Simulation summary

Within r2SCAN, Zr2Zn2Ga (space group P4/mbm) is found to have a plasma frequency ω_p of 3.25 eV, a v_F,rms of 3.78 ×10⁵ m/s, a bulk resistivity × electron mean free path of 18.9 ×10⁻¹⁶ Ω m², a ħω_p,min of 2.82 eV, a max. plasma freq. of 3.97 eV and a ρ × λ (best axis) of 11.5 ×10⁻¹⁶ Ω m². Zr3TiCu2 (space group P4mm) was studied in r2SCAN, where its worst-axis ρ_0λ equals 33.6 ×10⁻¹⁶ Ω m². K5CoO2Te (space group P4/mmm) was studied in r²SCAN+rVV10, where its calculated electronic band gap equals 0.7 eV. Within r2SCAN, ScRhIn (space group P-62m) is found to have an average Bader volume of Sc of 11.3 Å³, an average Bader volume of Rh of 23.6 Å³ and an average Bader volume of In of 20.8 Å³. BaCaPdAu (space group R3m) was studied in r2SCAN, where its mean atoms-in-molecules (AIM) charge on Ba equals 1.22 e, its mean atoms-in-molecules (AIM) charge on Ca equals 1.32 e, its mean atoms-in-molecules (AIM) charge on Pd equals -1.28 e and its mean atoms-in-molecules (AIM) charge on Au equals -1.27 e. Within r²SCAN+rVV10, C24H24N6O8S2Zn (space group P-1) is found to have a shear modulus μ of 12.5 GPa, an elastic modulus of 32.9 GPa, a Poisson ratio (ν) of 0.31, a density of 1.86 g/cc, a modulus of hydrostatic compression of 21.2 GPa and a universal elastic anisotropy (A_U) of 8.2. Within r2SCAN, Ni2Sn3 (space group P63/mmc) is found to have a Ni-site V_zz of -1.90 ×10²¹ V/m², a nickel electric field gradient (EFG) asymmetry parameter of 0.00, a magnitude of the Ni quadrupole coupling constant of 7.45 MHz and a highest-frequency Ni NQR line of 3.72 MHz. Within r2SCAN, Mo3MnAl2C2 (space group P3m1) is found to have a log-log slope of magnetic moment versus volume of 2.26 and a modulus of hydrostatic compression of 181 GPa. Within r2SCAN, LaMg2Zn (space group F-43m) is found to have a bare Drude plasma energy of 4.43 eV, a lowest plasmon energy ħω_pl of 11.51 eV, an interband transition threshold of 0.56 eV, a fraction of incident sunlight absorbed by an opaque specimen of 42 %, a T_vis of a 10 nm film of 15 % and a ⟨ε_2^inter⟩ (800–2500 nm) of 17. In experiments on NdNiO3 (insulating perovskite, P21/c), the band gap is 0.2 eV (optical measurement). NdNiO3 (space group Pnma) was studied in HSE06 (remark: 4f levels left out), where its calculated electronic band gap equals 0.0 eV. Fr2U3S8 (space group C2/m) was studied in r²SCAN+rVV10, where its V/N equals 35 Å3/atom. Within r2SCAN, NaNpTe2O8 (space group P-1) is found to have an energy separation ΔE to the next valence band of 0.49 eV. Li4NpO5 (space group I4/m) was studied in r²SCAN+U, where its maximum sphere-projected spin moment equals 1.00 μ_B. Within r2SCAN, La2ScZn3 (space group P6_3/mmc) is found to have a V/N of 23 Å3/atom. Within r²SCAN+rVV10, C22H20F4I2N4O2 (space group P-1) is found to have a linear pressure coefficient of E_g of -62.1 meV/GPa, a calculated dE_g/d ln V of 0.70 eV, a calculated dE_g^dir/d ln V of 0.79 eV and a modulus of hydrostatic compression of 11.2 GPa. Within r²SCAN+U, Co3(SeO3)3·H2O (space group P-1) is found to have a second-order elastic constant C11 of 101 GPa, a second-order elastic constant C12 of 28.6 GPa, a second-order elastic constant C13 of 28.1 GPa, a second-order elastic constant C22 of 57.1 GPa, a second-order elastic constant C23 of 27.2 GPa and a second-order elastic constant C33 of 68.7 GPa.